DFT results

Q: What does RPBE//r2SCAN+rVV10 give for the reaction O-H* + HfCl4 → O-HfCl3* + HCl (first ligand exchange) on α-quartz SiO2(0001) with 9.7 geminal silanols per nm² (1.44 nm² slab cell) (remark: r2SCAN+rVV10 missed its lab check on barriers; a higher saddle may lie on the way)?
A: The ΔE‡ (from the adsorbed state) is 0.55 eV, the ΔE‡ measured from the infinitely separated reactants is 1.02 eV, the reverse barrier from the adsorbed products is 0.26 eV and the overall activation energy, largest rise from any state to a later one, with desorption included is 1.02 eV.

Q: What does DFT (r2SCAN) give for P-4m2 Si₃Ge with 3.8×10²⁰ Al atoms/cm³ occupying 1.04% of the Si positions (ordered alloy, periodic array of neutral dopants, site beside 2 Si and 2 Ge, at the undoped r2SCAN lattice, a competing form, moved to the site beside 4 Si, site symmetry -42m) (remark: not checked against measurements)?
A: The energy relative to the preferred form with site symmetry mm2 is 0.18 eV, the ⟨dNN⟩ around Al is 2.415 Å and the displacement Δr of Al relative to the host lattice site is 0.00 Å.

Task: estimate the LAK on r2SCAN geometries result for an O atom (bonded to 1 In and 2 Ga; 3.07 Å from the defect) at an O vacancy (charge 0; the missing O was bonded to 2 In and 1 Ga; nearest metals In at 1.5 Å, Ga at 1.9 Å, Zn at 3.0 Å, In at 3.1 Å and Ga at 3.4 Å) in underdense amorphous InGaZnO₄ of density 4.75 g/cm³ (remark: such values missed their lab check; a learned potential made the glass; includes a lasting rearrangement of the glass).
Answer: NQCC C_Q for ¹⁷O 4.84 MHz

Q: What does RPBE//rev-vdW-DF2 give for the dissociation of adsorbed CH₃NC(CH₃)(O)NCH₃ into adsorbed N,N'-dimethylacetamidinate and O on Ru(10-11) (Me-amd: N,N'-dimethylacetamidinate) (remark: not checked against measurements)?
A: The reaction energy at infinite separation of the adsorbed species is -1.22 eV.

Task: estimate the vdW-DF2 result for AsH3 adsorbed on Mo(110), with half a layer of O in threefold hollows (2×1) (coverage 0.89 per nm², reacted: split into AsH (on Mo) and 2 × H (on Mo), 2 As-H bonds opened) (remark: not checked against measurements; other products may be lower).
Answer: adsorption energy of the reacted state relative to the gas-phase molecule (negative if exothermic) -0.97 eV

Q: What does optB88-vdW//rev-vdW-DF2 give for the reaction NbCp(CO)4* → Nb(cyclo[CCHCHCHCH])(CO)4* + H* on Si-terminated NbSi2(10-12) precovered with 15.6 Nb per nm² (simulation cell of 2.05 nm² in the surface plane) (remark: the same calculation in rev-vdW-DF2 missed its lab check on clean surfaces' barriers; the surface itself rearranges; it may split as it lands; the barrier may be too high, as the path starts above the reactants' lowest state)?
A: The activation energy (Ea) relative to the adsorbed reactant state is 2.08 eV.

Q: What does r2SCAN+rVV10 give for the reaction AlCl2* + F* → Al vacancy + AlFCl2(g) at a top Al atom (originally bonded to 2 O and 2 F) on a-Al₂O₃ surface, F surface density 7.2 nm⁻² (lateral cell area of 1.11 nm²) (remark: not checked against measurements; a state may be metastable; one patch of a glass that a learned potential made; the surface is metastable, as it has a lower form)?
A: The E_des(etch product) is 3.12 eV.

Task: estimate the rev-vdW-DF2 result for the reaction Cu(acac)2(g) + 4 Al(C2H5)3(g) → CuAl2(s) + 2 Al(C2H5)2(acac)(g) + 8 C2H4(g) + 4 H2(g) (acac: acetylacetonate) (remark: this method missed its lab check, putting depositions too far uphill).
Answer: ΔE_rxn (electronic) 1.32 eV, ΔG at 200 °C with each gas at 1 bar -5.01 eV, ΔG at 300 °C with each gas at 1 bar -6.10 eV and ΔG at 400 °C with each gas at 1 bar -7.19 eV

Task: estimate the r2SCAN+rVV10//PBE0-D3(BJ) result for the gas-phase reaction Al(CH3CH(CH2)CH3)2Br → Al(CH3CH(CH2)CH3)(CH3)Br + CH3CHCH2 (remark: not checked against measurements).
Answer: 298 K enthalpy of reaction 82.1 kJ mol⁻¹

Q: What does rev-vdW-DF2//r2SCAN+rVV10 give for the reaction SiMe2(nBu)(NMe2) → SiMe2(nBu)* + NMe2* (SiMe2(nBu)(NMe2) = butyl(dimethylamino)dimethylsilane) on amorphous HfO2 with 6.7 OH per nm² (1.19 nm² cell) (remark: r2SCAN+rVV10 missed its lab check on barriers; a lower path may exist; crowded by its periodic images; one patch of a glass that a learned potential made)?
A: The barrier height measured from the adsorbed state is 1.68 eV.

Q: What does optB88-vdW//rev-vdW-DF2 give for a (10-13) slab of VSi₂ (vanadium disilicide) (P6₂22) (outer planes as cut: V2/Si/Si2/V at depths of 0.0/0.3/0.6/0.9 Å) (remark: not checked against measurements)?
A: The E_vac − EF is 4.0 eV.
In the lab, VSi2 (P6222) shows a work function of 3.2 eV (298 K).

Task: estimate the r2SCAN ΔSCF result for the O atom (of those within 4 Å) whose 1s level changes most at an O vacancy holding one H (charge -1; with two electrons trapped on metals) in amorphous InGaZnO_x (In/Ga/Zn molar ratio 2/1/1) (remark: not checked against measurements; a learned potential made the glass; without the cell's charged background, about 0.2 eV higher per unit of positive charge; most sites may ionize in a larger cell; some sites aren't minima in HSE06; some sites include a lasting rearrangement of the glass; most sites are probably less stable than at charge +1).
Answer: O 1s ⟨ΔEb⟩ over 17 sites (zero at the mean O binding energy of the film without defects) -0.13 eV, shift in O 1s core-electron binding energy (ΔCEBE) from the O average of the film without defects, minimum of 17 sites -1.00 eV, shift in O 1s core-electron binding energy (ΔCEBE) from the O average of the film without defects, maximum of 17 sites 0.60 eV, O 1s XPS binding energy shift from the oxygen average of the defect-free film, mean of the 4 sites coordinated to 2 In and 1 Ga 0.11 eV and O 1s core-level shift (CLS) averaged over the 3 sites with 3 In as bonded neighbours and referenced to the mean O binding energy in the defect-free film -0.79 eV

Q: What does DFT (r2SCAN) give for LuGa3 (Pm-3m)?
A: The lattice constant a is 4.162 Å.
In the lab, it shows a = 4.169 Å (diffraction).

Q: What does hybrid DFT (HSE06) give for the point defect Hf_{Ga} in GaAs (gallium(III) arsenide) (in the q = +1 charge state) (remark: from a small supercell, whose images affect the defect strongly)?
A: The isotropic on-site force constant of Hf is 14.0 eV/Å².

Task: estimate the transition-state theory with Eckart tunneling on PW6B95-D3(BJ)//ωB97X-D3(BJ) result for the gas-phase ligand exchange IrF6 + SiH2I2 → IrF5I + SiH2FI (remark: not checked against measurements; in ωB97M-V at 300 °C it's limited by collisions, so only an upper bound; one step's saddle wasn't found in DFT; overstated, as the saddle lies below the reactants; strong spin-orbit coupling is left out).
Answer: log10 k_HPL at 100 °C (k in cm³/molecule/s) -9.7, log10 k_HPL at 200 °C (k in cm³/molecule/s) -9.7, log10 k_HPL at 300 °C (k in cm³/molecule/s) -9.7 and log10 k_HPL at 400 °C (k in cm³/molecule/s) -9.8

Q: What does DFT (r2SCAN) give for an O atom (bonded to 4 In; 3.73 Å from the defect) at an O vacancy holding one H (charge +1; as H on metal; the missing O was bonded to 1 Ga and 2 Zn; nearest metals Ga at 1.9 Å, Zn at 2.0 Å, Zn at 2.3 Å, In at 3.0 Å and Ga at 3.4 Å) in amorphous InGaZnO_x (In/Ga/Zn molar ratio 5/1/3) (remark: such values missed their lab check; a learned potential made the glass)?
A: The NQCC C_Q for ¹⁷O is -1.55 MHz and the quadrupolar asymmetry parameter ηQ is 0.88.